First-principles data

K2LuTlI6 in R3, #146; GGA-PBEsol; volume: 44.5 Å³ per atom
CdO in R3m; r2SCAN meta-GGA; volume: 16.3 Å³ per atom [observed: CdO (Fm-3m): volume 12.94 Å³/atom (diffraction)]
YNaSTe in R3m, #160; r2SCAN meta-GGA; density: 4.058 g/cm³; mean distance to the nearest neighbour: 2.946 Å; lattice constant a: 4.143 Å; lattice constant c: 22.42 Å; mean distance from the Na site to its 7 nearest neighbours: 3.216 Å
Nb5Hf in C2/m, #12, -1% [100] uniaxial strain; r2SCAN+SOC; density of states within about 0.2 eV of the Fermi level: 1.400 states/eV per atom
rock-salt InSe, biaxial ε_∥ = +2.25%, (001) plane; vdW-DF3-opt2 (remark: doubtful: the k-mesh, or the interpolation on it, may be too coarse); volume: 25.7 Å³ per atom
AuCd2AlSe4 in I-42m, #121; N12; bulk modulus: 56 GPa
HfAuCuIn in F-43m, #216; GGA-PBEsol; elastic constant C44: 65.23 GPa; Drude plasma energy (mean over directions): 5.326 eV; resistivity times mean free path, ρλ (mean over directions): 13.61 10⁻¹⁶ Ω m²; Poisson's ratio (Hill average): 0.385; longitudinal speed of sound in a polycrystal: 3.795 km/s; transverse speed of sound in a polycrystal: 1.643 km/s
Nb2Pt3 in Immm; GGA-PBEsol; bulk modulus: 260 GPa
Pb2VO4 in I4/mmm, #139; r2SCAN meta-GGA; lowest optical phonon at the zone centre (negative if imaginary): -70.88 cm⁻¹
Ba2CaMg6Sb6 in P-31m, #162; PET-OMat-S (machine-learned potential); bulk modulus: 37 GPa
Hg3MgSSe3 in Pm, #6; PET-OMat-S (machine-learned potential); elastic Debye temperature: 165.2 K
Ta3VRh4 in I4/mmm, #139; PET-OMat-S (machine-learned potential); lowest optical phonon at the zone centre (negative if imaginary): 61.92 cm⁻¹
Ti5CrSe6 in P-31m; r2SCAN meta-GGA (remark: doubtful: it relaxed to a cell whose proportions differ from the given one's by over 8%); net magnetic moment: 0.07 μB per atom
NaMgSb in F-43m; PET-OMat-S (machine-learned potential); longitudinal speed of sound in a polycrystal: 4.086 km/s; transverse speed of sound in a polycrystal: 2.327 km/s; elastic Debye temperature: 252.1 K
InGaAl3P5 in Imm2, #44, biaxial ε_∥ = -0.5%, (001) plane; r2SCAN meta-GGA; lowest optical phonon at the zone centre (negative if imaginary): 67.94 cm⁻¹; mean electronic relative permittivity: 8.119; long-wavelength refractive index (mean over directions): 2.849
Mn2SnO4 in Cmmm, #65; HSE06 hybrid DFT; formation energy: -1.74 eV per atom
BeCd4Se3Te2 in Imm2, #44, P = 3 GPa; DD-RSH-CAM; calculated smallest direct gap: 1.821 eV
Sr2MgPbS4 in P2/m, #10; GLLB-SC; mean electron effective mass: 0.42 electron masses
V3S2Se4 in P-3m1, #164, keeping the Sn3S2Se4 lattice; r2SCAN+D3(BJ); net magnetic moment: 0.38 μB per atom
BeZnCd2SeTe3 in Amm2, #38; HSE06 hybrid DFT; calculated band gap: 1.62 eV
Sc2InYN4 in P4mm; BEEF-vdW; hole mass (harmonic mean over directions): 0.397 m_e
InB5Sb6 in P3m1; DFT-LDA; volume: 19.9 Å³ per atom
HgZnSe2 in Pmc21, #26; r2SCAN meta-GGA; calculated band gap: 0.41 eV
HfSiC2 in P63mc, #186; PET-OMAD-S+D3(BJ) (machine-learned potential); formation energy: -0.03 eV per atom
In5AsSb4 in Cm, #8; HSE06 hybrid DFT (remark: doubtful: the gap is so narrow that the bands may be inverted); mean electron effective mass: 0.01 electron masses
Be4SeO3 in P-43m; GGA-PBEsol (remark: doubtful); hole mass (harmonic mean over directions): 0.744 m_e
Mg4AgCu in I422, #97; r2SCAN+SOC; formation energy: -0.10 eV per atom
Mg6Ga3Si2Ge in C2, #5, biaxial ε_∥ = -1.6%, (001) plane; r2SCAN meta-GGA; lowest optical phonon at the zone centre (negative if imaginary): 84.64 cm⁻¹
ScNbO4 in I41/amd, #141; GGA-PBEsol (remark: without LO-TO splitting); highest zone-center phonon frequency: 921 cm⁻¹
Ta in Im-3m, -1.5% biaxial strain in the (111) plane; DFT-LDA; resistivity times mean free path, ρλ (in the basal plane): 4.130 10⁻¹⁶ Ω m²; resistivity times mean free path, ρλ (along c): 4.022 10⁻¹⁶ Ω m²; energy relative to the unstrained cell: 6.588 meV/atom; mean in-plane stress, positive in tension: -4.422 GPa
LiRuBr4 in I-4; SevenNet-0 (machine-learned potential); formation energy: -0.69 eV per atom
CrCu3Se4 in P-43m, #215; HSE06 hybrid DFT; density of states within about 0.4 eV of the Fermi level: 0.320 states/eV per atom; spin polarisation near the Fermi level: 67.71 %; largest spin moment on one atom: 2.455 μB